Simulation summary

Task: estimate the r²SCAN result for Ir<sub>2</sub>RhTe<sub>6</sub> (C2/m).
Answer: G-modulus 49.5 GPa, modulus of elasticity in tension 126 GPa, transverse contraction ratio 0.27, mass density 9.53 g/cc, bulk modulus under hydrostatic loading 84.8 GPa and universal elastic anisotropy (A<sub>U</sub>) 0.62

Task: estimate the r²SCAN result for GaZn<sub>2</sub>NiSc<sub>4</sub> (R-3m).
Answer: G-modulus 49.0 GPa, modulus of elasticity in tension 125 GPa, transverse contraction ratio 0.27, mass density 5.14 g/cc, bulk modulus under hydrostatic loading 90.7 GPa and universal elastic anisotropy (A<sub>U</sub>) 0.73

Task: estimate the r2SCAN+U result for Ni<sub>2</sub>CuGeO<sub>6</sub> (R3).
Answer: G-modulus 82.8 GPa, modulus of elasticity in tension 219 GPa, transverse contraction ratio 0.32, mass density 6.16 g/cc, bulk modulus under hydrostatic loading 208 GPa and universal elastic anisotropy (A<sub>U</sub>) 0.16

Q: What does r²SCAN give for Rh<sub>4</sub>MgSr<sub>2</sub>Ge<sub>3</sub> (P-4m2)?
A: The G-modulus is 44.4 GPa, the modulus of elasticity in tension is 117 GPa, the transverse contraction ratio is 0.32, the mass density is 7.27 g/cc, the bulk modulus under hydrostatic loading is 109 GPa and the universal elastic anisotropy (A<sub>U</sub>) is 0.27.

Q: What does r2SCAN+U give for Al<sub>2</sub>MnCoBa<sub>2</sub>F<sub>14</sub> (C2/c)?
A: The G-modulus is 32.3 GPa, the modulus of elasticity in tension is 85.0 GPa, the transverse contraction ratio is 0.32, the mass density is 4.64 g/cc, the bulk modulus under hydrostatic loading is 76.2 GPa and the universal elastic anisotropy (A<sub>U</sub>) is 0.33.

Q: What does r²SCAN give for CsH5I2O6F4 (P21/c)?
A: The G-modulus is 10.6 GPa, the modulus of elasticity in tension is 26.8 GPa, the transverse contraction ratio is 0.27, the mass density is 3.78 g/cc, the bulk modulus under hydrostatic loading is 18.5 GPa and the universal elastic anisotropy (A<sub>U</sub>) is 0.62.

Task: estimate the r²SCAN result for MAB phase manganese aluminum boride.
Answer: G-modulus 140 GPa, modulus of elasticity in tension 313 GPa, transverse contraction ratio 0.12, mass density 5.49 g/cc, bulk modulus under hydrostatic loading 130 GPa and universal elastic anisotropy (A<sub>U</sub>) 0.48
In the lab, Mn2AlB2 (Cmmm) shows a shear modulus of 102 GPa (with 9 to 12 vol% of impurity phases, at 300 K, by resonant ultrasound spectroscopy, on a polycrystal), a Young's modulus of 243 GPa (with 9 to 12 vol% of impurity phases, at 300 K, by resonant ultrasound spectroscopy, on a polycrystal) and a Poisson's ratio of 0.19 (polycrystal, 97.2% dense, 300 K).

Q: What does r²SCAN give for Mg6PdZn (I4/mmm)?
A: The G-modulus is 26.3 GPa, the modulus of elasticity in tension is 67.4 GPa, the transverse contraction ratio is 0.28, the mass density is 3.42 g/cc, the bulk modulus under hydrostatic loading is 49.2 GPa and the universal elastic anisotropy (A<sub>U</sub>) is 4.9.

Task: estimate the r²SCAN result for WTiB (Cmcm).
Answer: G-modulus 142 GPa, modulus of elasticity in tension 358 GPa, transverse contraction ratio 0.26, mass density 11 g/cc, bulk modulus under hydrostatic loading 251 GPa and universal elastic anisotropy (A<sub>U</sub>) 0.20

Q: What does r²SCAN give for Zr<sub>6</sub>Li<sub>6</sub>HCl<sub>18</sub> (P1)?
A: The G-modulus is 14.1 GPa, the modulus of elasticity in tension is 35.4 GPa, the transverse contraction ratio is 0.25, the mass density is 3.10 g/cc, the bulk modulus under hydrostatic loading is 23.6 GPa and the universal elastic anisotropy (A<sub>U</sub>) is 0.40.

Task: estimate the r²SCAN result for Y3Ni2Al9 (Immm).
Answer: G-modulus 67.7 GPa, modulus of elasticity in tension 163 GPa, transverse contraction ratio 0.20, mass density 4.14 g/cc, bulk modulus under hydrostatic loading 91.4 GPa and universal elastic anisotropy (A<sub>U</sub>) 0.16

Q: What does r²SCAN give for BaZn3As3 (Pm-3n)?
A: The G-modulus is 8.2 GPa, the modulus of elasticity in tension is 23.6 GPa, the transverse contraction ratio is 0.43, the mass density is 5.56 g/cc, the bulk modulus under hydrostatic loading is 59.0 GPa and the universal elastic anisotropy (A<sub>U</sub>) is 1.5.

Task: estimate the r²SCAN result for NaVTeO5 (P21/c).
Answer: G-modulus 24.6 GPa, modulus of elasticity in tension 60.9 GPa, transverse contraction ratio 0.24, mass density 4.22 g/cc, bulk modulus under hydrostatic loading 34.8 GPa and universal elastic anisotropy (A<sub>U</sub>) 1.0

Q: What does r²SCAN give for Pt<sub>2</sub>ZrY (Amm2)?
A: The G-modulus is 35.8 GPa, the modulus of elasticity in tension is 98.9 GPa, the transverse contraction ratio is 0.38, the mass density is 11.6 g/cc, the bulk modulus under hydrostatic loading is 137 GPa and the universal elastic anisotropy (A<sub>U</sub>) is 1.1.

Task: estimate the r²SCAN result for ZnSe (R3m).
Answer: G-modulus 29.6 GPa, modulus of elasticity in tension 77.1 GPa, transverse contraction ratio 0.30, mass density 5.27 g/cc, bulk modulus under hydrostatic loading 65.0 GPa and universal elastic anisotropy (A<sub>U</sub>) 0.22
Experiment gives ZnSe (F-43m) a shear modulus of 28.9 GPa (polycrystal, ultrasonic pulse-echo overlap), a Young's modulus of 69 GPa, a Poisson's ratio of 0.29, a density of 5.16 g/cm³ and a bulk modulus of 62.4 GPa.

Q: What does r²SCAN give for PdMgF<sub>6</sub> (P-31c)?
A: The G-modulus is 33.9 GPa, the modulus of elasticity in tension is 82.7 GPa, the transverse contraction ratio is 0.22, the mass density is 4.33 g/cc, the bulk modulus under hydrostatic loading is 48.1 GPa and the universal elastic anisotropy (A<sub>U</sub>) is 0.63.
Experimentally, PdMgF6 (LiSbF6 type, R-3) has a density of 4.21 g/cm³ (X-ray).

Q: What does r²SCAN give for Sr2Au4Ge3Si (P-4m2)?
A: The G-modulus is 25.6 GPa, the modulus of elasticity in tension is 69.5 GPa, the transverse contraction ratio is 0.36, the mass density is 9.49 g/cc, the bulk modulus under hydrostatic loading is 81.6 GPa and the universal elastic anisotropy (A<sub>U</sub>) is 0.12.

Q: What does r²SCAN give for Bi2Mo3O12 (C2/c)?
A: The G-modulus is 26.5 GPa, the modulus of elasticity in tension is 67.0 GPa, the transverse contraction ratio is 0.26, the mass density is 6.08 g/cc, the bulk modulus under hydrostatic loading is 44.6 GPa and the universal elastic anisotropy (A<sub>U</sub>) is 0.79.
Measurements on Bi2Mo3O12 (α, P21/c) find a density of 6.14 g/cm³ (298 K, observed density).

Task: estimate the r²SCAN result for Pd<sub>9</sub>CrSc<sub>2</sub> (P4/mmm).
Answer: G-modulus 58.6 GPa, modulus of elasticity in tension 157 GPa, transverse contraction ratio 0.34, mass density 9.88 g/cc, bulk modulus under hydrostatic loading 160 GPa and universal elastic anisotropy (A<sub>U</sub>) 1.4

Task: estimate the r²SCAN result for ZnPtZr<sub>4</sub> (I422).
Answer: G-modulus 24.7 GPa, modulus of elasticity in tension 69.6 GPa, transverse contraction ratio 0.41, mass density 8.61 g/cc, bulk modulus under hydrostatic loading 125 GPa and universal elastic anisotropy (A<sub>U</sub>) 2.0

Task: estimate the r²SCAN result for Sr8PdPt2 (C2/m).
Answer: G-modulus 12.4 GPa, modulus of elasticity in tension 31.9 GPa, transverse contraction ratio 0.28, mass density 4.52 g/cc, bulk modulus under hydrostatic loading 24.1 GPa and universal elastic anisotropy (A<sub>U</sub>) 0.55

Q: What does r²SCAN give for Al<sub>7</sub>Au<sub>4</sub>Ca<sub>3</sub> (C2/m)?
A: The G-modulus is 42.5 GPa, the modulus of elasticity in tension is 109 GPa, the transverse contraction ratio is 0.29, the mass density is 6.69 g/cc, the bulk modulus under hydrostatic loading is 85.0 GPa and the universal elastic anisotropy (A<sub>U</sub>) is 0.44.

Task: estimate the r²SCAN result for scheelite-type strontium molybdate (I4<sub>1</sub>/a).
Answer: G-modulus 35.7 GPa, modulus of elasticity in tension 92.1 GPa, transverse contraction ratio 0.29, mass density 4.69 g/cc, bulk modulus under hydrostatic loading 72.8 GPa and universal elastic anisotropy (A<sub>U</sub>) 0.40
When it is measured, the shear modulus is 33.4 GPa (Hill average from single-crystal elastic constants, ultrasonic pulse), the Young's modulus is 87 GPa, the Poisson's ratio is 0.3, the density is 4.662 g/cm³ (298 K) and the bulk modulus is 71 GPa (scheelite, powder, 300 K, high-pressure x-ray diffraction).

Task: estimate the r²SCAN result for Al<sub>2</sub>PtY (Cmcm).
Answer: G-modulus 61.9 GPa, modulus of elasticity in tension 155 GPa, transverse contraction ratio 0.25, mass density 7.38 g/cc, bulk modulus under hydrostatic loading 101 GPa and universal elastic anisotropy (A<sub>U</sub>) 0.58

Task: estimate the r²SCAN result for AlTi<sub>4</sub>C<sub>2</sub>Se (P-6m2).
Answer: G-modulus 126 GPa, modulus of elasticity in tension 296 GPa, transverse contraction ratio 0.18, mass density 4.88 g/cc, bulk modulus under hydrostatic loading 155 GPa and universal elastic anisotropy (A<sub>U</sub>) 0.01

Task: estimate the r2SCAN+U result for double perovskite UNiSr<sub>2</sub>O<sub>6</sub>.
Answer: G-modulus 52.9 GPa, modulus of elasticity in tension 140 GPa, transverse contraction ratio 0.32, mass density 6.92 g/cc, bulk modulus under hydrostatic loading 130 GPa and universal elastic anisotropy (A<sub>U</sub>) 0.05

Task: estimate the r²SCAN result for Co<sub>2</sub>Mn<sub>4</sub>GeSi (P-4m2).
Answer: G-modulus 81.5 GPa, modulus of elasticity in tension 204 GPa, transverse contraction ratio 0.25, mass density 7.57 g/cc, bulk modulus under hydrostatic loading 136 GPa and universal elastic anisotropy (A<sub>U</sub>) 0.38

Q: What does r²SCAN give for indium fluoride (InF<sub>3</sub>) (Pnma)?
A: The G-modulus is 22.2 GPa, the modulus of elasticity in tension is 47.6 GPa, the transverse contraction ratio is 0.07, the mass density is 4.61 g/cc, the bulk modulus under hydrostatic loading is 17.1 GPa and the universal elastic anisotropy (A<sub>U</sub>) is 4.0.
Experiment gives InF3 (hexagonal, R-3c) a density of 4.39 g/cm³ (298 K).

Q: What does r²SCAN give for Mo5C2 (C2/c)?
A: The G-modulus is 126 GPa, the modulus of elasticity in tension is 332 GPa, the transverse contraction ratio is 0.31, the mass density is 9.23 g/cc, the bulk modulus under hydrostatic loading is 298 GPa and the universal elastic anisotropy (A<sub>U</sub>) is 0.22.

Task: estimate the r2SCAN+rVV10 result for GaCa<sub>3</sub>As<sub>3</sub> (P6<sub>3</sub>/m).
Answer: G-modulus 24.7 GPa, modulus of elasticity in tension 62.1 GPa, transverse contraction ratio 0.26, mass density 3.57 g/cc, bulk modulus under hydrostatic loading 43.0 GPa and universal elastic anisotropy (A<sub>U</sub>) 0.38
Experiment gives GaCa3As3 (orthorhombic, Pnma) a density of 4.02 g/cm³ (calculated from X-ray cell).

Q: What does r²SCAN give for SmCr2B6 (Immm)?
A: The G-modulus is 188 GPa, the modulus of elasticity in tension is 432 GPa, the transverse contraction ratio is 0.15, the mass density is 6.28 g/cc, the bulk modulus under hydrostatic loading is 203 GPa and the universal elastic anisotropy (A<sub>U</sub>) is 0.19.

Q: What does r²SCAN give for Ca2Cu3AlGe4 (P-4m2)?
A: The G-modulus is 46.8 GPa, the modulus of elasticity in tension is 119 GPa, the transverse contraction ratio is 0.27, the mass density is 5.53 g/cc, the bulk modulus under hydrostatic loading is 84.8 GPa and the universal elastic anisotropy (A<sub>U</sub>) is 0.05.